Calculated properties

Calculations on Bi3Ga4Sb (space group I4mm, no. 107) with MS-B86bl yield a density of states within about 0.2 eV of the Fermi level of 0.273 states/eV per atom.
Calculations on CuPt5P (space group P4/mmm, no. 123) (same cell size and shape as Pt5AgP) with LDA (VWN) yield a density of states within about 0.2 eV of the Fermi level of 0.824 states/eV per atom.
Calculations on ordered InTe0.5Se0.5 (space group P63mc, no. 186) with GW (G0W0@HSE06) yield a calculated band gap of 1.26 eV.
Calculations on carbon disulfide (space group Pbcn, no. 60) (at p = 6 GPa) with EV93 (remark: doubtful) yield an electron effective mass of 0.88 electron masses.
With DFT (PBEsol), we obtain for Pb2PdLa (space group Cmcm, no. 63) (same cell size and shape as LaPdSn2) a density of states within about 0.2 eV of the Fermi level of 0.462 states/eV per atom.
With DFT (LDA), we obtain for 4H-Ag (space group P63/mmc) a volume of 16.1 Å³ per atom. Measurements on it find a volume of 18.04 Å³/atom (diffraction).
Calculations on Pb3Mg2S5 (space group I4/mmm) with vdW-DF2 yield a calculated band gap of 0.84 eV.
With rVV10, we obtain for xenon (space group Im-3m, no. 229) (+3.6% shear, axes [001] and [110]) an energy relative to the unstrained cell of 1.272 meV/atom and a shear stress of 0.203 GPa.
With DFT (PBEsol), we obtain for Ag2ZnSiTe4 (space group I-4) a calculated smallest direct gap of 0.590 eV.
Calculations on SbTeO (space group I4/mmm, no. 139) with TM yield a formation energy of -0.67 eV per atom.
Calculations on Ba2HfZrF12 (space group C222) (+1.5% biaxial strain in the (100) plane) with DFT (r2SCAN) yield an energy relative to the unstrained cell of 2.952 meV/atom and a mean in-plane stress, positive in tension of 2.638 GPa.
With DFT (PBEsol), we obtain for ordered Ge1.5Si0.5C (space group Cm, no. 8) (at p = 7.5 GPa) a density of states within about 0.2 eV of the Fermi level of 0.130 states/eV per atom.
Calculations on CuRb2Cl3 (space group I4/mmm, no. 139) with HSEsol yield a calculated band gap of 3.03 eV.
Calculations on AgS2TaO7 (space group Cmcm) (+1.6% biaxial strain in the (100) plane) with r2SCAN+D3(BJ) yield a volume of 13.7 Å³ per atom.
With hybrid DFT (HSE06), we obtain for Zn2Sb2O7 (space group C2/m, no. 12) (+1.2% [001] uniaxial strain) a volume of 14.6 Å³ per atom.
Calculations on Ti3Cu5 (space group Cmmm) with DFT (PBEsol) yield a volume of 13.4 Å³ per atom.
Calculations on MnBaSb2O8 (space group C2/m, no. 12) (↑↑↓) with GAM yield a magnetic moment of 0.08 μB per atom.
With hybrid DFT (HSE06), we obtain for ordered CsTa0.25Nb0.75N2 (space group P-4, no. 81) a calculated band gap of 2.74 eV.
Calculations on ZnSnSe2 (space group P3m1, no. 156) with rev-vdW-DF2 (remark: doubtful: the gap is so narrow that the bands may be inverted) yield an electron effective mass of 0.07 electron masses.
Calculations on Ir6CrZr (space group P4/mmm, no. 123) (same cell size and shape as VCrIr6) with hybrid DFT (HSE06) yield a magnetic moment of 0.20 μB per atom.
With TM, we obtain for SrCu2GeO4 (space group I-42m) a density of states within about 0.2 eV of the Fermi level of 0.143 states/eV per atom.
Calculations on Zn4PbS3Se2 (space group Imm2, no. 44) with DFT (r2SCAN) yield a formation energy of -0.79 eV per atom.
Calculations on stillwellite-type strontium borophosphate with DFT (r2SCAN) yield an onset of strong absorption (10 per μm) of 8.235 eV, a reflectance at 589 nm of 6.230 %, a refractive index at 589 nm of 1.665, an extinction coefficient at 589 nm of 0.000, a refractive index at 193 nm of 1.838 and an extinction coefficient at 193 nm of 0.000.
With DFT (r2SCAN), we obtain for ordered TiFeCoAl0.5Ga0.5 (space group P-4m2, no. 115) (same cell size and shape as Ti2Fe2Ir2AlGa) an elastic constant C33 of 275.5 GPa, an elastic constant C44 of 110.2 GPa, a Poisson's ratio (Hill average) of 0.178, a longitudinal speed of sound in a polycrystal of 6.473 km/s, a transverse speed of sound in a polycrystal of 4.049 km/s and an elastic Debye temperature of 562.0 K.